First-principles data

cubic WO3 (tungsten(VI) oxide) (Pm-3m, cubic), -2% axial strain in the [110] direction by GW (G0W0@PBE) => calculated band-gap energy 1.04 eV [experiment: unstrained WO3 (monoclinic I (γ-WO3), P21/c): band gap = 2.71 eV (powder, quasi-cubic crystals, mixed {002}, {200}, {020} facets)]
cubic Tl2LiSbI6 (Fm-3m, cubic) by GGA-PBE => calculated band-gap energy 1.73 eV
tetragonal CsAgMgSe2 (P-4m2, tetragonal), in the unit cell of CsKMgSe2 by HSE06@PBE => calculated band-gap energy 1.22 eV
rhombohedral Pb4SnS4Se (R3m, rhombohedral), biaxial ε∥ = -2.4%, (11-20) plane by GGA-PBE => calculated band-gap energy 0.00 eV
monoclinic MgAl4GeN6 (Cm, monoclinic) by GGA-PBEsol => calculated band-gap energy 3.17 eV
dhcp aluminum, relaxed from P63/mmc by GGA-PBEsol => calculated band-gap energy 0.00 eV [experiment: Al (phase not stated): band gap = 0 eV (a metal, no gap)]
rhombohedral Pb5SeTe4 (R-3m, rhombohedral), -4.5% axial strain in the [11-20] direction by HSE06 => calculated band-gap energy 0.48 eV
orthorhombic MgCd2STe2 (Imm2, orthorhombic) by HSE06@PBE => calculated band-gap energy 1.56 eV
trigonal CdHgZn2S4 (P3m1, trigonal), +2% (0001) biaxial strain, out-of-plane dimension fixed by r²SCAN => calculated band-gap energy 1.07 eV
tetragonal SrPd2As2 (I4/mmm, tetragonal), at a pressure of 4 GPa by LDA => calculated band-gap energy 0.00 eV [experiment: SrPd2As2 (I4/mmm) at ambient pressure: band gap = 0 eV (a metal, no gap)]
monoclinic CuAlW2O8 (P2, monoclinic), in the unit cell of CuGaW2O8 by r²SCAN => calculated band-gap energy 0.83 eV
cubic indium(III) nitride by PBEsol+D3(BJ) => calculated band-gap energy 0.00 eV [experiment: band gap = 0.61 eV (zincblende, direct)]
trigonal Ge2SbGaS5 (P3m1, trigonal) by rev-vdW-DF2 => calculated band-gap energy 0.26 eV
monoclinic Ge3Si13 (Cm, monoclinic), +2% axial strain in the [100] direction by PBE0@PBE => calculated band-gap energy 1.60 eV
orthorhombic Sr2Zr2OSe5 (Amm2, orthorhombic) by r²SCAN => calculated band-gap energy 0.65 eV
trigonal MgCd5S6 (P3m1, trigonal) by HSE06@PBE => calculated band-gap energy 2.33 eV
cubic RuMo2Al (Fm-3m, cubic) by GGA-PBE => calculated band-gap energy 0.00 eV
B2 ruthenium monosilicide by rVV10 => calculated band-gap energy 0.00 eV [experiment: RuSi (P213): band gap = 0.31 eV (activated resistivity)]
tetragonal Sr2HfSnO6 (I4/m, tetragonal) by HSE06@PBE => calculated band-gap energy 5.92 eV
orthorhombic In2GaP3 (Imm2, orthorhombic) by GW (G0W0@PBE) => calculated band-gap energy 1.46 eV
monoclinic AlB4N3As2 (Cm, monoclinic) by LDA => calculated band-gap energy 0.54 eV
NaCl-type thulium nitride, [001], [110] shear strain component = +3.6% by GGA-PBE => calculated band-gap energy 0.00 eV
trigonal SnTi2CGe2 (P3m1, trigonal) by LDA => calculated band-gap energy 0.00 eV
orthorhombic Cd2HgTe3 (Imm2, orthorhombic) by GGA-PBE (remark: doubtful: the gap is so narrow that the bands may be crossed or inverted) => calculated band-gap energy 0.06 eV
TiSn2S4Se2 (P3m1) by rev-vdW-DF2 (remark: doubtful: the gap is so narrow that the bands may be crossed or inverted) => calculated band-gap energy 0.14 eV
SnZr2SiO8 (Cmm2) by GGA-PBE => calculated band-gap energy 2.87 eV
TlBr, sheet, +3.2% biaxial strain in its plane by HSE06@PBE => calculated band-gap energy 3.95 eV
monoclinic SnWO5 (Pm, monoclinic) by PW91 => calculated band-gap energy 0.51 eV
hexagonal Al4SbPS3 (P-6m2, hexagonal), in the unit cell of Al4AsPS3 by HSE06 (remark: doubtful: the step to a band edge, which was taken from another method's bands, may not hold here) => calculated band-gap energy 0.00 eV
norsethite BaMgC2O6 (R-3m, rhombohedral) by HSE06@PBE => calculated band-gap energy 6.15 eV
orthorhombic BiSbSe3 (Pnma, orthorhombic), -3% axial strain in the [010] direction by LDA => calculated band-gap energy 0.65 eV
rock-salt rubidium bromide (Fm-3m, cubic), at a pressure of 3 GPa by HSE06@PBE => calculated band-gap energy 5.77 eV [experiment: RbBr (rocksalt, Fm-3m) at ambient pressure: band gap = 7.4 eV]